DFT results

niningerite (magnesium monosulfide), at 10 GPa
functional: r²SCAN+D3(BJ)-ATM
remark: without LO-TO splitting
highest phonon wavenumber at q = 0 (without LO–TO splitting): 316 cm⁻¹
experiment: MgS (Fm-3m) at ambient pressure: highest zone-centre phonon = 240 cm⁻¹ (infrared spectroscopy)

ordered AlTe0.25Se0.5S0.25 [R3m]
functional: PET-OMat-S+D3(BJ) (machine-learned potential)
remark: without LO-TO splitting
highest phonon wavenumber at q = 0 (without LO–TO splitting): 454 cm⁻¹

ScGaN2O8 [P-4]
functional: revPBE
remark: without LO-TO splitting
highest phonon wavenumber at q = 0 (without LO–TO splitting): 968 cm⁻¹

rock-salt BaSe [Fm-3m], +2.4% biaxial strain in the (001) plane, other dimensions held
functional: PBE
remark: without LO-TO splitting
highest phonon wavenumber at q = 0 (without LO–TO splitting): 103 cm⁻¹
experiment: unstrained BaSe (Fm-3m): highest zone-centre phonon = 100 cm⁻¹ (infrared reflection TO mode)

Ta2NbAl6 [C222]
functional: MACE-MPA-0 (machine-learned potential)
remark: without LO-TO splitting
highest phonon wavenumber at q = 0 (without LO–TO splitting): 337 cm⁻¹

ordered CsCl0.5Br0.5 [P4mm]
functional: PET-OMAD-S (machine-learned potential)
remark: without LO-TO splitting
highest phonon wavenumber at q = 0 (without LO–TO splitting): 140 cm⁻¹

ordered Ge0.25Si0.75 [Imm2], biaxially strained by +0.5% in the (010) plane
functional: GFN1-xTB (tight binding)
remark: without LO-TO splitting
highest phonon wavenumber at q = 0 (without LO–TO splitting): 430 cm⁻¹
experiment: Ge0.25Si0.75 (diamond-type random alloy, Fd-3m): highest zone-centre phonon = 502 cm⁻¹ (film, 300 K, Raman scattering)

ordered SrZr0.5Ti0.5O3 [P4/mmm], at 10 GPa
functional: rigid-ion Morse (force field)
remark: without LO-TO splitting
highest phonon wavenumber at q = 0 (without LO–TO splitting): 1053 cm⁻¹